DFT results

crystal  space group  case  functional  remark  result  experiment
YTaO4  I41md  -  SevenNet-0 (machine-learned potential)  -  volume 13.6 Å³ per atom  YTaO4 (P2/c): volume 12.22 Å³/atom (diffraction)
Hf1 S1 Se1  C2/m, No. 12  at 6 GPa  r2SCAN+rVV10  -  lowest optical phonon at the zone centre (negative if imaginary) 61.97 cm⁻¹  -
intermetallic Mn₂FeCo  Pmmm, No. 47  -  SevenNet-l3i5 (machine-learned potential)  doubtful: it relaxed to a cell whose proportions differ from the given one's by over 8%; without LO-TO splitting  highest zone-center phonon frequency 320 cm⁻¹  -
YSc5N6  Pmmm  -1% biaxial strain in the (001) plane  DFT (PBEsol)  -  volume 11.5 Å³ per atom  -
Ge2Si  P3m1  +2% uniaxial strain along [11-20]  PBE0  -  calculated band gap 1.27 eV  -
niobium tin sulfide NbSnS₂  P6₃/mmc, No. 194  at 3 GPa  DFT (PBEsol)  -  volume 19.7 Å³ per atom  NbSnS2 (P63/mmc) at ambient pressure: volume 20.78 Å³/atom (diffraction)
In4GaP3Sb2  R3m  -3% biaxial strain in the (11-20) plane  DFT (PBEsol)  -  calculated band gap 0.00 eV  -
intermetallic TmFe₂In  Fm3̄m, No. 225  -  MACE-MPA-0 (machine-learned potential)  -  formation energy 0.14 eV per atom  -
SnGeTe2  C2/m  +1.5% biaxial strain in the (100) plane, other dimensions held  DFT (r2SCAN)  -  energy relative to the unstrained cell 3.392 meV/atom; mean in-plane stress, positive in tension 1.157 GPa  -
indium gallium phosphide In₂GaP₃  P3m1, No. 156  -  DFT-LDA  -  calculated band gap 0.24 eV  -
ordered Ba₀.₅Sr₀.₅TiO₃  Fm3̄m, No. 225  -0.75% biaxial strain in the (111) plane  MACE-MPA-0 (machine-learned potential)  -  volume 12.6 Å³ per atom  -
ordered Sn₀.₅Si₀.₅O₂  Pmn2₁, No. 31  +1% biaxial strain in the (001) plane, other dimensions held  DFT (PBE)  -  mean distance to the nearest neighbour 1.882 Å; shortest distance from O to its first shell of neighbours 1.789 Å; longest distance from O to its first shell of neighbours 2.138 Å  -